Simulation summary

SeOH2 (No. 29) (under 1.5 GPa) was studied in r2SCAN+D3(BJ), where its calculated minimum direct energy gap equals 2.448 eV.

Experiment gives unstrained MgSiAs2 (I-42d) an optical gap of 1.83 eV (at an unstated temperature). chalcopyrite MgSiAs2 (I-42d) (-1.5% biaxial strain in the (100) plane) was studied in HSE06 hybrid DFT, where its calculated minimum direct energy gap equals 1.743 eV, its median energy of optical excitations equals 5.123 eV, its energy difference ΔE with respect to the unstrained lattice equals 3.405 meV/atom and its average in-plane stress (σ_xx + σ_yy)/2 (tensile > 0) equals -1.556 GPa.